Calculated properties

Within Stillinger-Weber (force field), Zn₃S₂Te [I4̄m2] is found to have a volume of 23 Å³/atom.
TiRu5Al4 [P4/mmm] was studied in PBEsol, where its volume equals 13 Å³/atom.
Within r2SCAN+rVV10, YZrNi₄Al₂ [P6̄m2] is found to have a volume of 15 Å³/atom.
Within PBEsol, Ti₂CoN [Cmcm] is found to have a volume of 11 Å³/atom.
Within r2SCAN+D3(BJ), AgAlS₂ (silver aluminum disulfide) [P3m1] ((101̄0) in-plane biaxial strain of +0.5%) is found to have a volume of 18 Å³/atom. Experimentally, unstrained AgAlS2 (P3m1) has a volume of 18.14 Å³/atom (diffraction).
Within vdW-DF3-opt2, In₂ZrN₂ [R3̄m] is found to have a volume of 18 Å³/atom.
Ca₂LaNbO₆ [C2/m] was studied in MACE-MPA-0 (machine-learned potential), where its volume equals 15 Å³/atom.
AuZn5 [P-62m] was studied in MACE-MPA-0 (machine-learned potential), where its volume equals 15 Å³/atom.
Within Stillinger-Weber (force field), CdHg₂Zn₂Se₅ [I4̄m2] ((001) in-plane biaxial strain of -1%) is found to have a volume of 26 Å³/atom.
GeAs₄STe₆ [P3̄m1] was studied in r2SCAN+rVV10, where its volume equals 27 Å³/atom.
Ba2RuN2 [I4/mmm] was studied in LDA, where its volume equals 21 Å³/atom.
GaAl₂NP₂ [Imm2] (under 4.5 GPa) was studied in PBEsol, where its volume equals 16 Å³/atom.
HfZrN₂O [I4mm] (+0.5% axial strain in the [110] direction) was studied in PBEsol, where its volume equals 17 Å³/atom.
Mg3Ca [Pm-3m] was studied in r2SCAN, where its volume equals 27 Å³/atom.
AgCuSn₂ [P4/mmm] was studied in r2SCAN, where its volume equals 20 Å³/atom.
tetragonal Sr₂ZnMoO₆ was studied in SevenNet-0 (machine-learned potential), where its volume equals 13 Å³/atom. Measurements on Sr2ZnMoO6 (I4/m) find a volume of 12.46 Å³/atom (diffraction).
Within PBEsol, Pb₄SSe₂Te [R3m] ((112̄0) in-plane biaxial strain of +3%) is found to have a volume of 30 Å³/atom.
Within MACE-MPA-0 (machine-learned potential), ScInAl₂O₆ [P3̄m1] (under 8 GPa) is found to have a volume of 11 Å³/atom.
BaCaAs2 [P-6m2] was studied in PET-OMAD-S (machine-learned potential), where its volume equals 30 Å³/atom.
TaRuIrAl [Pmmm] was studied in PBEsol, where its volume equals 15 Å³/atom.
Within HSE06, Sr₂HFCl₂ [P4̄m2] is found to have a volume of 20 Å³/atom.
Within r2SCAN+SOC, BaLaPt₄ [F4̄3m] is found to have a volume of 20 Å³/atom.
Rb₂N₃I [P4/mbm] was studied in PET-MAD-S 1.6 (machine-learned potential), where its volume equals 27 Å³/atom.
Within PBEsol, Cs₃LaIn₂S₆ [Cm] is found to have a volume of 28 Å³/atom.